First-principles data

WC predicts that MnFeCo₃Pt₃ (P4mm) has a DOS within ~0.2 eV of EF of 1.031 states/eV per atom, a spin polarisation of the electronic states near the Fermi level of -34.68 % and a max. atomic spin moment ms of 3.408 μ_B. RPBE predicts that MoAg (Cmmm) ((100) in-plane biaxial strain of +2%, no out-of-plane cell relaxation) has a DOS within ~0.2 eV of EF of 0.760 states/eV per atom and a mean Fermi speed of 5.237 10⁵ m/s. PBE gives HgZrH6 (R-3m) a DOS within ~0.2 eV of EF of 0.216 states/eV per atom. Experiment gives SrRuO3 (Pnma) an ordered moment of 1.4 μB (for Ru, at a low temperature, by neutron diffraction, on a powder). PW91 gives SRO (SrRuO₃) (I4/mcm) (biaxial ε∥ = -0.8%, (001) plane) a DOS within ~0.2 eV of EF of 0.456 states/eV per atom, a spin polarisation of the electronic states near the Fermi level of -28.25 % and a max. atomic spin moment ms of 1.191 μ_B. PBEsol predicts that Cu₂HfVO₄ (P4/mmm) (at 8 GPa) has a DOS within ~0.2 eV of EF of 0.334 states/eV per atom, a spin polarisation of the electronic states near the Fermi level of 36.19 % and a max. atomic spin moment ms of 2.039 μ_B. PBE predicts that W2Mo (P-3m1) (-1.5% biaxial strain in the (0001) plane) has a DOS within ~0.2 eV of EF of 0.486 states/eV per atom, a mean Fermi speed of 8.040 10⁵ m/s and an average in-plane normal stress (+ tensile, − compressive) of -7.908 GPa. PBEsol gives an isolated sheet of vanadium diselenide (VSe₂) (uniaxial strain εxx = +1.5%, x ∥ shortest lattice vector) a DOS within ~0.2 eV of EF of 0.519 states/eV per atom, a spin polarisation of the electronic states near the Fermi level of -9.07 %, a max. atomic spin moment ms of 0.695 μ_B, a strain energy of 1.271 meV atom⁻¹ and a uniaxial stress (tension positive) of 1.078 N/m. r2SCAN predicts that IrRhCu₆ (P6̄m2) (at 4 GPa) has a DOS within ~0.2 eV of EF of 0.809 states/eV per atom.